DFT results

[MACE-MPA-0 (machine-learned potential)] Y2SiSe (I41/amd): volume = 25 Å³/atom
[PET-OMat-S+D3(BJ) (machine-learned potential)] In3Al2P2As3 (R3m): volume = 25 Å³/atom
[DFT (PBEsol)] Pb₅Sn₃O₁₂ (P1, No. 1), biaxially strained by +0.5% in the (001) plane (remark: without LO-TO splitting): highest zone-center phonon = 599 cm-1
[r2SCAN meta-GGA] Zn₂SeSF₂ (P1, No. 1): density = 3.813 g/cm³, mean distance to the nearest neighbour = 2.037 Å, mean distance from Se to its 3 nearest neighbours = 2.371 Å, mean distance from S to its 3 nearest neighbours = 2.291 Å
[HSEsol+SOC] Lu₂BaO₃ (P3̄m1, No. 164): lowest optical phonon at the zone centre (negative if imaginary) = 73.23 cm⁻¹
[HSE06+D3(BJ)] TaPt2S3Te3 (Cm): density of states within about 0.4 eV of the Fermi level = 0.298 states/eV per atom
[DFT (PBEsol)] Zr₄C₃N (P4/mmm, No. 123): formation energy = -1.2 eV/atom
[vdW-DF2] zinc-blende CdS (F4̄3m, No. 216): volume = 28 Å³/atom [expt.: volume 24.81 Å³/atom (diffraction)]
[DFT (PBEsol)] Al5AsSb4 (Imm2): formation energy = -0.2 eV/atom
[vdW-DF3-opt1] PdCaTe (P6̄m2, No. 187), lattice fixed to that of SrPdTe: density of states within about 0.2 eV of the Fermi level = 0.232 states/eV per atom, mean Fermi velocity = 3.925 10⁵ m/s
[HSE06 hybrid DFT] PdTa₅ (Cmmm, No. 65): lowest optical phonon at the zone centre (negative if imaginary) = 91.74 cm⁻¹
[DFT (PBEsol)] MgSc₂O₄ (R3m, No. 160): formation energy = -3.3 eV/atom
[TASK] InAgAt₄ (I4̄, No. 82), biaxially strained by -0.8% in the (001) plane: theoretical band gap = 2.3 eV
[HSE06 hybrid DFT] Rb₃SeF (Pm3̄m, No. 221): volume = 32 Å³/atom
[r2SCAN meta-GGA] HfGeSe₄ (I4₁/a, No. 88), +2.4% [100] uniaxial strain, lateral dimensions fixed: lowest optical phonon at the zone centre (negative if imaginary) = 54.46 cm⁻¹
[r²SCAN+D4] ordered CdSiP₁.₅As₀.₅ (C2, No. 5): mean electronic relative permittivity = 10.01, long-wavelength refractive index (mean over directions) = 3.164